ZnHfMg (No. 129) was studied in HISS+SOC, where its volume equals 19.5 Å3/atom. Within r2SCAN+rVV10, PbSn₂SiO₈ (No. 65) is found to have a volume of 11.2 Å3/atom. FrOsF6 (R-3m) was studied in r2SCANh, where its volume equals 19.6 Å3/atom. Within BEEF-vdW, Nb₂ScSi (No. 123) is found to have a volume of 17.5 Å3/atom. Within hybrid DFT (HSE06), HfNbO4 (I41md) is found to have a volume of 12.2 Å3/atom. Within r2SCAN+D3(BJ)-ATM, GaIn₅As₃PSb₂ (No. 1) (biaxially strained by +2.4% in the (010) plane) is found to have a volume of 29.3 Å3/atom. ZrHf₃Ge₄Sb₄ (No. 107) was studied in r2SCAN+SOC, where its volume equals 20.8 Å3/atom. Within DFT (r2SCAN), TiSc₂B₆ (No. 191) is found to have a volume of 9.5 Å3/atom. Within DFT (r2SCAN), Zn₂Ge (No. 225) is found to have a volume of 17.6 Å3/atom. Al3In2P4Sb (P1) was studied in PET-MAD-S 1.6 (machine-learned potential), where its volume equals 24.1 Å3/atom. Ru₃Co₃Ta₂ (No. 69) was studied in SevenNet-0 (machine-learned potential), where its volume equals 13.6 Å3/atom. Within hybrid DFT (HSE06), Sr2Se3 (I41md) is found to have a volume of 28.4 Å3/atom. Ga₅In₃P₂As₆ (No. 160) (at 2 GPa) was studied in hybrid DFT (HSE06), where its volume equals 23.6 Å3/atom. Within DFT-PBEsol, Rh₂Re (No. 63) (at 2.5 GPa) is found to have a volume of 13.6 Å3/atom. Within GFN1-xTB (tight binding), MoSe₃ (No. 204) is found to have a volume of 21.3 Å3/atom. Within HISS, Cd₄MgSe₅ (No. 160) (biaxially strained by +1.2% in the (0001) plane) is found to have a volume of 28.4 Å3/atom. Bi₂Ca₃ (No. 148) was studied in DFT (r2SCAN), where its volume equals 34.5 Å3/atom. In3Ga2P2Sb3 (C2) (+1.6% biaxial strain in the (010) plane) was studied in DFT-PBEsol, where its volume equals 28.6 Å3/atom. Within DFT (LDA), InBaLiSb₂ (No. 119) is found to have a volume of 28.0 Å3/atom. Within SOGGA11, Be₄Na₄AsP₃ (No. 44) is found to have a volume of 18.5 Å3/atom. Within HSE06+D3(BJ), H₃BOF₄ (No. 2) (at 4.5 GPa) is found to have a volume of 7.9 Å3/atom. Experimentally, H3BOF4 (P-1) at ambient pressure has a volume of 9.84 Å³/atom (diffraction). TaVAsP (Imm2) was studied in rSCAN, where its volume equals 15.3 Å3/atom. Within WC, CaF₂ (No. 225) (uniaxial [110] strain of +2%) is found to have a volume of 13.4 Å3/atom. Experimentally, unstrained CaF2 (Fm-3m) has a volume of 13.59 Å³/atom (diffraction). Within DFT (r2SCAN), NiRuMo₂ (No. 123) is found to have a volume of 13.7 Å3/atom.